First-principles data

C$_{14}$H$_{8}$Fe$_{2}$N$_{6}$O$_{4}$S$_{4}$ (P$\bar{1}$) | LDA+U | largest single-site spin moment (m$_{max}$): 3.044 μ_B
NpNi$_{2}$Ge$_{2}$ (P4/mmm), +1.5% [001] uniaxial strain | PBEsol+SOC | largest single-site spin moment (m$_{max}$): 3.166 μ_B | maximum absolute local orbital moment: 3.146 μ_B
CuSiF$_{6}$ (P$\bar{3}$1c) | r2SCANh | largest single-site spin moment (m$_{max}$): 0.866 μ_B
C$_{12}$H$_{16}$Cl$_{2}$CuN$_{4}$O$_{8}$ (P$\bar{1}$) | SCAN+rVV10 | largest single-site spin moment (m$_{max}$): 0.630 μ_B
FePd$_{3}$B$_{4}$ (Pmm2), ↑↑ spin arrangement | r2SCAN meta-GGA | largest single-site spin moment (m$_{max}$): 2.202 μ_B
Tl2VI5Br (I4mm) | r2SCAN meta-GGA | largest single-site spin moment (m$_{max}$): 1.356 μ_B
Er$_{2}$CF$_{2}$ (P$\bar{3}$m1) | B1WC | largest single-site spin moment (m$_{max}$): 2.922 μ_B
ZrVSi$_{2}$O$_{7}$ (C2), ferromagnetic configuration | optB88-vdW | largest single-site spin moment (m$_{max}$): 2.649 μ_B
LiVPO5 (Aem2) | HSE03 | largest single-site spin moment (m$_{max}$): 1.029 μ_B
HfTa$_{2}$VO$_{8}$ (C222), at a pressure of 6 GPa | HSE06 hybrid DFT | largest single-site spin moment (m$_{max}$): 2.490 μ_B
Ni$_{4}$B (R$\bar{3}$m) | r2SCAN meta-GGA | largest single-site spin moment (m$_{max}$): 0.635 μ_B | D(E) averaged from about 0.2 eV below to about 0.2 eV above E$_{F}$: 0.762 states/eV per atom | spin polarization P close to the Fermi level: -47.58 %
CoFCl (P2$_{1}$/m), spin spiral, turn angle 90° | DFT-LDA | largest single-site spin moment (m$_{max}$): 2.300 μ_B | E − E(parallel-spin start): 74.38 meV per Co atom
PbSb2O6-type NiSb$_{2}$O$_{6}$, at a pressure of 3 GPa | DFT-LDA | largest single-site spin moment (m$_{max}$): 1.596 μ_B; vs observed: NiSb2O6 (P42/mnm) at ambient pressure: ordered moment 1.6 μB (for Ni, 1.5 K, neutron powder diffraction)
rutile NiF2 (P42/mnm) | PBEsol+SOC (remark: not the ground state) | largest single-site spin moment (m$_{max}$): 1.696 μ_B | maximum absolute local orbital moment: 0.158 μ_B; vs observed: ordered moment 2 μB (tetragonal, for Ni, 23 K)
CrMn$_{2}$Pd (Fm$\bar{3}$m), in the unit cell of CrMn$_{2}$Ni | DFT (PBEsol) (remark: doubtful) | largest single-site spin moment (m$_{max}$): 2.525 μ_B
MnMoIr$_{6}$ (P$\bar{6}$m2), spin spiral, turn angle 120° | rev-vdW-DF2 | largest single-site spin moment (m$_{max}$): 2.465 μ_B | energy difference ΔE with respect to the FM-initialised solution: 82.32 meV per Mn atom
Sc$_{4}$CoCu$_{3}$ (P4/mmm), under biaxial strain of -1.2% in the (001) plane | HSE06 hybrid DFT (remark: doubtful) | largest single-site spin moment (m$_{max}$): 1.528 μ_B
Ce$_{3}$Te$_{4}$ (I$\bar{4}$3d) | PBEsol+SOC | largest single-site spin moment (m$_{max}$): 1.025 μ_B | maximum absolute local orbital moment: 1.049 μ_B; vs observed: ordered moment 0.66 μB (for Ce, 1.5 K, neutron powder diffraction)
LiY2RuO6 (C2/m), at 5 GPa | r2SCAN meta-GGA | largest single-site spin moment (m$_{max}$): 2.047 μ_B
VSn$_{2}$PtS$_{8}$ (P$\bar{3}$m1), in the unit cell of VSn$_{2}$PtSe$_{8}$ | HSE06 hybrid DFT | largest single-site spin moment (m$_{max}$): 1.258 μ_B
SrMg$_{2}$NiF$_{8}$ (P2/m), up-up-down spin configuration | M05 | largest single-site spin moment (m$_{max}$): 1.775 μ_B
KUF$_{6}$ (R$\bar{3}$) | r2SCAN meta-GGA | largest single-site spin moment (m$_{max}$): 0.874 μ_B
La2NiVO6 (R-3) | r2SCAN meta-GGA | largest single-site spin moment (m$_{max}$): 1.641 μ_B
RuIr2Co2 (P-3m1), spins parallel | vdW-DF2 | largest single-site spin moment (m$_{max}$): 1.698 μ_B
CrCdO$_{6}$I (P312) | DFT (PBEsol) | largest single-site spin moment (m$_{max}$): 2.532 μ_B
MnZrO3 (R3c), +1.5% biaxial strain in the (0001) plane | DFT-LDA | largest single-site spin moment (m$_{max}$): 4.199 μ_B
Pr2Zr2O5S2 (I4/mmm), at 7.5 GPa | TASK | largest single-site spin moment (m$_{max}$): 1.834 μ_B
Cr$_{3}$Pd (Pm$\bar{3}$n), in the unit cell of V$_{3}$Pd | DFT-LDA | largest single-site spin moment (m$_{max}$): 0.000 μ_B
ScMn$_{2}$ (Fd$\bar{3}$m) | DFT (PBEsol) (remark: doubtful) | largest single-site spin moment (m$_{max}$): 0.189 μ_B
RbOsF$_{6}$ (R$\bar{3}$m) | PBEsol0 | largest single-site spin moment (m$_{max}$): 2.327 μ_B
Cu$_{2}$MnGeS$_{4}$ (I$\bar{4}$2m) | PBEsol+SOC | largest single-site spin moment (m$_{max}$): 4.188 μ_B | maximum absolute local orbital moment: 0.004 μ_B; vs observed: Cu2MnGeS4 (Pmn21): ordered moment 4.3 μB (for Mn, neutron diffraction)
Li2MnSnSe4 (I-4) | r2SCAN meta-GGA | largest single-site spin moment (m$_{max}$): 4.369 μ_B